Calculated properties

rev-vdW-DF2 predicts that orthorhombic SnICl in Pca2₁, No. 29 has a computed minimum vertical gap between the valence and conduction bands of 2.65 eV.
HSE gives tetragonal NaMnBi in P4/nmm, No. 129 a computed minimum vertical gap between the valence and conduction bands of 1.11 eV.
HSE06+D3 gives ZrSnS3 in Pnma a computed minimum vertical gap between the valence and conduction bands of 1.28 eV, a density ρ of 4.51 g/cm3 and an energy relative to competing phases of -9 meV atom⁻¹. In experiments on it, the band gap is 1.21 eV (powder, optical measurement) and the density is 4.302 g/cm³ (orthorhombic, calculated from X-ray cell).
HSE gives PtGeS in R3m a computed minimum vertical gap between the valence and conduction bands of 1.04 eV.
HSE predicts that trigonal Mg₂ZnCl₆ in P3̄1m, No. 162 has a computed minimum vertical gap between the valence and conduction bands of 6.27 eV.
r²SCAN+rVV10 predicts that orthorhombic CdCrO₄ in Pmn2₁, No. 31 has a computed minimum vertical gap between the valence and conduction bands of 2.61 eV.
r²SCAN+D4 gives Ga2GeSe4 in R-3m a computed minimum vertical gap between the valence and conduction bands of 1.15 eV.
HSE gives triclinic Pb₂AuI₇ in P1̄, No. 2 a computed minimum vertical gap between the valence and conduction bands of 1.51 eV.
HSE predicts that rhombohedral NaAgY₂S₄ in R3̄m, No. 166 has a computed minimum vertical gap between the valence and conduction bands of 3.47 eV.
r²SCANh gives orthorhombic Zn₄Ge₃Mo₃O₁₆ in Pmc2₁, No. 26 a computed minimum vertical gap between the valence and conduction bands of 2.91 eV and a density ρ of 6.18 g/cm3.
r²SCAN gives orthorhombic Ca₂PN₃ in Cmc2₁, No. 36 a computed minimum vertical gap between the valence and conduction bands of 2.95 eV.
HSE gives K2Zn(CN)4 in Fd-3m a computed minimum vertical gap between the valence and conduction bands of 7.89 eV.
HSE predicts that LiSrAs in Pnma has a computed minimum vertical gap between the valence and conduction bands of 1.69 eV.
HSE gives trigonal AgSnSeI in P3m1, No. 156 a computed minimum vertical gap between the valence and conduction bands of 1.68 eV.
HSE gives orthorhombic SrBiO₂Cl in Cmcm, No. 63 a computed minimum vertical gap between the valence and conduction bands of 4.58 eV, a computed Eg^SOC of 4.22 eV, a density ρ of 5.98 g/cm3 and an energy relative to competing phases of 7 meV atom⁻¹. As measured, it has a band gap of 3.5 eV (powder).
HSE gives orthorhombic Rb₂PdTe₂ in Immm, No. 71 a computed minimum vertical gap between the valence and conduction bands of 1.81 eV.
HSE gives rhombohedral KPt₂Se₃ in R3̄m, No. 166 a computed minimum vertical gap between the valence and conduction bands of 1.62 eV.
HSE gives orthorhombic ZnGeClF₃ in Pmn2₁, No. 31 a computed minimum vertical gap between the valence and conduction bands of 5.87 eV.
HSE gives orthorhombic Rb₂B₄O₇ in Fdd2, No. 43 a computed minimum vertical gap between the valence and conduction bands of 4.82 eV.
r²SCAN+U gives monoclinic Li₂MgMnO₄ in C2/m, No. 12 a computed minimum vertical gap between the valence and conduction bands of 2.75 eV.
HSE predicts that monoclinic Li₆Zr₄S₁₁ in C2/m, No. 12 has a computed minimum vertical gap between the valence and conduction bands of 1.97 eV.
HSE predicts that tetragonal BaHg₂F₆ in I4/mmm, No. 139 has a computed minimum vertical gap between the valence and conduction bands of 3.77 eV.
HSE gives monoclinic As₂Se₃ a computed minimum vertical gap between the valence and conduction bands of 2.24 eV. Experiment gives As2Se3 (phase not stated) a smallest direct gap of 2.2 eV (single crystal, optical absorption and photoconduction).
r²SCAN gives tetragonal TlAgTe in P4/nmm, No. 129 a computed minimum vertical gap between the valence and conduction bands of 1.27 eV.
HSE gives monoclinic InIBr₂Cl₂ in C2/m, No. 12 a computed minimum vertical gap between the valence and conduction bands of 2.01 eV.
HSE gives rhombohedral PbNiF₈ in R3̄, No. 148 a computed minimum vertical gap between the valence and conduction bands of 3.26 eV.
HSE gives orthorhombic SrCaCdBiAs in Cmc2₁, No. 36 a computed minimum vertical gap between the valence and conduction bands of 0.59 eV, a density ρ of 5.67 g/cm3 and an energy relative to competing phases of 36 meV atom⁻¹.
r²SCAN gives rhombohedral KInS₂ in R3̄m, No. 166 a computed minimum vertical gap between the valence and conduction bands of 2.65 eV.
r²SCAN gives rhombohedral Y₃In₃SnTe₇ in R3, No. 146 a computed minimum vertical gap between the valence and conduction bands of 1.28 eV and a computed Eg^SOC of 1.06 eV.
HSE predicts that tetragonal LiTlO₂ in I4₁/amd, No. 141 has a computed minimum vertical gap between the valence and conduction bands of 2.50 eV.
HSE predicts that KLaSiS4 in P21 has a computed minimum vertical gap between the valence and conduction bands of 3.70 eV.
HSE gives trigonal Mg₃P₂ in P3̄m1, No. 164 a computed minimum vertical gap between the valence and conduction bands of 2.61 eV, a density ρ of 2.31 g/cm3 and an energy relative to competing phases of 31 meV atom⁻¹. Measurements on Mg3P2 (Ia-3) find a band gap of 1.6 eV (approximate value). Measurements on Mg3P2 (anti-Mn2O3 type, Ia-3) find a density of 2.06 g/cm³ (298 K).